Within HSE06, with r²SCAN's spin-orbit correction, monoclinic Mo2Se3Te [P2_1/m] (light: sun, lifetime: 1, gap: HSE06, bands: semilocal) is found to have a theoretical band gap in the cell of 1.18 eV. As measured, Mo2Se3Te (alloy, P63/mmc) has an optical gap of 1.42 eV (1 layer, photoluminescence peak). monoclinic CsSbSnTe3 [P2_1/m] (light: sun, lifetime: 1, gap: G0W0, bands: semilocal) was studied in G0W0 from r²SCAN, with r²SCAN's spin-orbit correction, where its theoretical band gap in the cell equals 1.14 eV.